Task: estimate the HSE06 result for Mg2SiSn in I4/mmm.
Answer: formation energy per atom 0.1 eV/atom

Task: estimate the HSE06 result for SnSi3 in Imm2 (under uniaxial strain of +0.8% in the [001] direction).
Answer: V/N 23 Å3/atom

Task: estimate the HSE06+D3(BJ) result for TiS3 in P21/m.
Answer: computed energy band gap 1.1 eV
Experiment gives TiS3 (P21/m) a band gap of 0.9 eV (77 K, photocurrent spectroscopy).

Q: What does SevenNet-l3i5 (machine-learned potential) give for ScTiAg2 in Pmma (remark: doubtful: it relaxed to a cell whose proportions differ from the given one's by over 8%)?
A: The Hill shear modulus is 25.02 GPa, the polycrystalline Young's modulus (Hill) is 69.35 GPa, the Poisson's ratio from the Hill-averaged bulk and shear moduli is 0.386, the longitudinal wave speed cL in a polycrystal is 4.467 km s⁻¹, the transverse elastic wave velocity in the polycrystal is 1.925 km s⁻¹ and the θD^el is 242.8 K.

Task: estimate the r²SCAN result for ScGaAlN3 in Imm2 (under an applied pressure of 7.5 GPa).
Answer: lowest Γ-point phonon frequency excluding acoustic modes (imaginary reported as negative) 180.3 cm⁻¹, average lattice thermal conductivity at 300 K 11.19 W/m-K and orientation-averaged phonon thermal conductivity at 300 K for isotopically pure material 11.22 W/m-K

Q: What does PET-MAD-S 1.6 (machine-learned potential) give for AgCuAl4 in R-3m (remark: without LO-TO splitting)?
A: The highest-frequency Γ mode without LO–TO splitting is 280 cm⁻¹.

Q: What does PBEsol give for Mo2RuCu in Cmmm?
A: The formation energy per atom is 0.1 eV/atom.

Q: What does SOGGA give for Sc2V2O7 in C2/m?
A: The computed energy band gap is 0.2 eV.